Simulation summary

## BiGeTe3 (space group R-3)
vdW-DF-cx results
volume per atom: 32.6 Å³/atom

## Sr6YAl(BO3)6 (space group R-3)
r2SCAN results
volume per atom: 12.1 Å³/atom

## GaS (space group R-3m)
r2SCAN+rVV10 results
volume per atom: 21.6 Å³/atom
measured: GaS (P63/mmc): volume = 21.57 Å³/atom (diffraction)

## Ho2Rh3Ga5 (space group Ibam, orthorhombic)
r2SCAN results
volume per atom: 17.4 Å³/atom

## h-ZrRuAs
r2SCAN results
volume per atom: 16.4 Å³/atom

## BiAs (space group R3m)
rev-vdW-DF2 results
volume per atom: 28.3 Å³/atom

## RbBO2 (space group R-3c)
r2SCAN results
volume per atom: 16.1 Å³/atom
measured: volume = 16.12 Å³/atom (293 K, diffraction)

## BaCu16Cd7Sn8S32 (space group I-42m, tetragonal)
r2SCANh results
volume per atom: 21.5 Å³/atom

## Cd3TeS2 (space group Cmc21)
r2SCAN+rVV10 results
volume per atom: 27.9 Å³/atom

## Sr3LaAl3TaO12 (space group Amm2, orthorhombic)
r2SCAN results
volume per atom: 11.5 Å³/atom

## ordered Ga1.875Al0.125TeSe4 (space group I-4, tetragonal)
HSEsol results
volume per atom: 25.7 Å³/atom

## Hf2Co (space group Fd-3m, cubic)
r2SCAN results
volume per atom: 17.8 Å³/atom